Calculated properties

CHGNet 0.3.0 (machine-learned potential) gives Zn2SnSiO6 [R3] a cell volume per atom of 10.2 Å³ per atom.
PBE+D3(BJ) predicts that rhombohedral zinc germanium dinitride (ZnGeN2) [R3m, rhombohedral] (remark: without LO-TO splitting) has a highest Γ-point phonon frequency of 759 1/cm. Measurements on ZnGeN2 (Pna21) find a highest zone-centre phonon of 785.9 cm⁻¹ (single crystal, polarized micro-Raman).
r2SCAN+rVV10 predicts that monoclinic MoNbS4 [Cm, monoclinic] has a cell volume per atom of 18.7 Å³ per atom.
DFT-PBE gives trigonal ZnMg2PAs [P3m1, trigonal] a calculated minimum direct energy gap of 0.953 eV.
PET-OMat-S (machine-learned potential) predicts that orthorhombic Pd2CoSi6 [Immm, orthorhombic] has a lowest zone-center optical phonon frequency (negative if imaginary) of 84.70 1/cm.
DFT-PBEsol predicts that orthorhombic HfAl2PbO6 [Imm2, orthorhombic] has a calculated minimum direct energy gap of 3.313 eV.
DFT-PBEsol predicts that trigonal Al3InN4 [P3m1, trigonal] (-1% (0001) biaxial strain) has a strain energy of 2.863 meV atom⁻¹ and a mean in-plane normal stress in the tension-positive convention of -3.851 GPa.
GFN1-xTB (tight binding) predicts that rhombohedral Ga4P2AsSb [R3m, rhombohedral] has a bulk modulus B of 62 GPa.
DFT-PBEsol predicts that tetragonal rhodium(IV) oxide (RhO2) [I41/amd, tetragonal] has a cell volume per atom of 11.8 Å³ per atom.
DFT-PBE predicts that ferrite (elemental iron) has a Debye characteristic temperature from elastic data of 470.4 K. Experiment gives it a Debye temperature of 470 K (α).
PET-OMat-S (machine-learned potential) gives monoclinic Ge6SeTe5 [Cm, monoclinic] a bulk modulus B of 29 GPa.
DFT-PBEsol predicts that Al2AsSb [P3m1] has a cell parameter a of 4.177 Å, a cell parameter along the c axis of 6.889 Å, a density ρ of 3.999 g/cm³ and a mean NN distance of 2.521 Å.
DFT-PBE gives antifluorite Ag2Te [Fm-3m] a calculated Eg of 0.00 eV. Measurements on Ag2Te (P21/c) find a band gap of 0.03 eV (p-type sample, from transport analysis assuming acoustic phonon scattering (r = 0)).
vdW-DF-cx gives hexagonal Ni6Si2Ge [P-6, hexagonal] (same cell size and shape as Pd6Si2Ge) a calculated Eg of 0.00 eV.
DFT-r2SCAN predicts that WMo3N4 [P2/m] has a cell parameter a of 4.925 Å, a lattice parameter b of 2.847 Å, a cell parameter along the c axis of 5.696 Å, a density ρ of 10.97 g/cm³, a mean NN distance of 2.166 Å and a β angle of the conventional unit cell of 90.02 deg.
MACE-MPA-0 (machine-learned potential) gives CuInPI [I212121] (+1.5% shear strain between [010] and [001]) a strain energy of 0.268 meV atom⁻¹ and a shear stress of 0.205 GPa.
PW91 gives trigonal WMoS2Se2 [P3m1, trigonal] (remark: doubtful: it includes the strain energy of another functional's geometry) an enthalpy of formation of -0.72 eV atom⁻¹.
DFT (LDA) gives Ga3Al3P4As2 [Pmm2] a cell volume per atom of 20.7 Å³ per atom.
DFT-PBE predicts that orthorhombic NiMnCoFe [Pmmm, orthorhombic] (remark: doubtful: it includes the strain energy of another functional's geometry) has an enthalpy of formation of 0.08 eV atom⁻¹.
PBE+D3(BJ) predicts that tetragonal HgNaAs [P4/nmm, tetragonal] has a cell volume per atom of 23.2 Å³ per atom.
MACE-MPA-0 (machine-learned potential) gives tetragonal Ga2CdPdCa [P4/nmm, tetragonal] a cell volume per atom of 21.4 Å³ per atom.
DFT-PBE gives hexagonal zinc monosulfide (uniaxially strained by +1% along [0001]) a cell volume per atom of 20.3 Å³ per atom. Experiment gives unstrained ZnS (P63mc) a volume of 19.81 Å³/atom (diffraction).
PBE+U predicts that hexagonal elpasolite CrNaCs2F6 has a cell volume per atom of 18.1 Å³ per atom. In the lab, it shows a volume of 16.88 Å³/atom (diffraction).
DFT-r2SCAN gives an atomically thin sheet of Mo2SSe3 (uniaxial ΔL/L0 = +2% along the in-plane direction orthogonal to a shortest lattice vector) (remark: doubtful) an E_vac − E_VBM of 5.51 eV.